Calculated properties

MgZn2Si3N6 (Cm, no. 8); PET-OMat-S+D3(BJ) (machine-learned potential); energy of formation: -0.8 eV per atom
GeSc2SeTe3 (Imm2, no. 44), (100) surface plane, film 14.3 angstroms in thickness; GGA-PBEsol; mean distance to the nearest neighbour: 2.699 Å; distance between the film's outermost nuclei: 12.12 Å; shortest distance between two atoms: 2.531 Å
SnSiO4 (P2_1, no. 4), (100) surface plane, film 9.3 angstroms in thickness; GGA-PBE; ionization potential: 8.1 eV
rock-salt PbTe (Fm-3m), (001) surface, 19.3 Å film; GGA-PBEsol; ionization potential: 4.6 eV [measured: PbTe (Fm-3m): ionisation energy = 5 eV (photoemission threshold)]
beta-germanium nitride (P6_3/m, no. 176), neutral vacant N site (site 1 of 2), 28-atom cell, Ge-rich growth conditions; PET-OMat-S (machine-learned potential); defect formation energy: 2.2 eV
CoNiSi4 (R-3m); GGA-PBEsol; density of states within about 0.4 eV of the Fermi level: 0.185 states/eV per atom
L10 NiPt (P4/mmm, no. 123), neutral vacant Ni site, supercell of 32 atoms; GGA-PBEsol (remark: doubtful); net spin moment of the cell: 16.14 μB
ScTaGe4 (F222, no. 22), (110) surface plane, film 8.9 angstroms in thickness; RPBE; density of states within about 0.2 eV of the Fermi level: 0.532 states/eV per atom
Ni2P (P-62m), (10-10) surface, 20.1 Å film; PET-OMat-S (machine-learned potential); surface energy: 1.3 J/m²
matlockite-type BaFI, substitutional Te impurity at the I site, on 1 of 8 sublattice sites; GGA-PBE; lattice constant a: 4.635 Å; mean distance from the doped site to its 18 nearest neighbours: 4.047 Å; change in volume per atom: 0.094 %
Cu3Sn (P6_3/mmc, no. 194), neutral vacant Sn site, supercell of 24 atoms; GGA-PBEsol; density of states within about 0.4 eV of the Fermi level: 0.284 states/eV per atom
HfSnO4 (I4_1md, no. 109); HSE06@PBE; theoretical widest gap near the Fermi level: 4.064 eV; theoretical gap between filled and empty levels: 4.064 eV
Ti2NbN3 (Immm), (010) surface, 4.3 Å film; PET-OMat-S (machine-learned potential); surface energy: 1.1 J/m²
Pb4GeSeTe4 (R3m, no. 160); PET-OMat-S (machine-learned potential); energy of formation: -0.4 eV per atom
AlIn5Te3Se3, sheet; r²SCAN (remark: doubtful); ionization potential: 5.8 eV
zinc-blende SiGe, (110) surface plane, hydrogen-terminated film, 21.8 Å thick; DFT-LDA; ionization potential: 4.2 eV
Al2PAs (R3m), (11-20) surface, 7.9 Å film; RPBE; electron affinity: 4.2 eV
BaScO2I (Cmcm, no. 63), neutral vacant Ba site, 30 atoms per supercell, pure elements as reference; r2SCAN+rVV10 (remark: doubtful: it includes the strain energy of another functional's geometry); defect formation energy: 9.8 eV
MoSi2-type Hf2Cu (I4/mmm), (100) surface, 4.7 Å film; GGA-PBE; theoretical band gap: 0.0 eV
C (R-3m), sheet, 2 layers; rev-vdW-DF2 (remark: doubtful); work function: 4.4 eV [measured: C (graphene, P63/mmc): work function = 4.34 eV (monolayer, film)]
TaS2 (R-3m), sheet, 3 layers; PBE+D3(BJ); density of states within about 0.2 eV of the Fermi level: 0.485 states/eV per atom
tetragonal silicon disulfide, (110) surface plane, film 9.5 angstroms in thickness; MS2 (remark: doubtful: it includes the strain energy of another functional's geometry); surface energy: 0.7 J/m²
Al7InN4P4 (Cm, no. 8); PET-OMat-S (machine-learned potential); volume: 16 Å³ per atom
CoCuAl (I4mm, no. 107), (100) surface plane, film 4.3 angstroms in thickness; GGA-PBE; surface energy: 2.1 J/m²
3R-MoSe2 (R3m), sheet, 2 layers; DFT-LDA (remark: doubtful); electron affinity: 4.3 eV
In3GaPAs3 (Pmm2, no. 25), neutral Ga-on-In antisite defect (next to 3 As and 1 P), supercell of 32 atoms; GGA-PBEsol; mean outward shift of the defect site's first shell of neighbours: -0.139 Å; largest shift of a host atom: 0.145 Å
diiridium phosphide (Ir2P), (111) thin film, about 10 Å thick, with rhodium in place of the outermost iridium; GGA-PBE; mean distance to the nearest neighbour: 2.400 Å; height between the outermost atoms: 7.902 Å; distance from a replaced site to the nearest atom of the rest of the film: 2.404 Å
TaIrSi (Pnma), Ni substituting for Ir, 1 in 8; GGA-PBEsol; substitution energy: 0.5 eV
chalcopyrite silver gallium telluride; SevenNet-l3i5 (machine-learned potential); volume: 32 Å³ per atom [measured: volume = 29.51 Å³/atom (diffraction)]
AgTlSe (Pnma, no. 62), (010) surface plane, film 11.5 angstroms in thickness; r²SCAN; ionization potential: 5.0 eV
TaWS4 (P-6m2), V substituting for Ta, 1 in 4; PBE+D3(BJ); density of states within about 0.4 eV of the Fermi level: 0.312 states/eV per atom; spin polarisation near the Fermi level: -6.59 %; net spin moment of the cell: 1.539 μB; largest spin moment on one atom: 0.840 μB
MgZnSe2 (R3m), (11-20) surface, 12.2 Å film; HSE06+D3(BJ)-ATM; electron affinity: 3.4 eV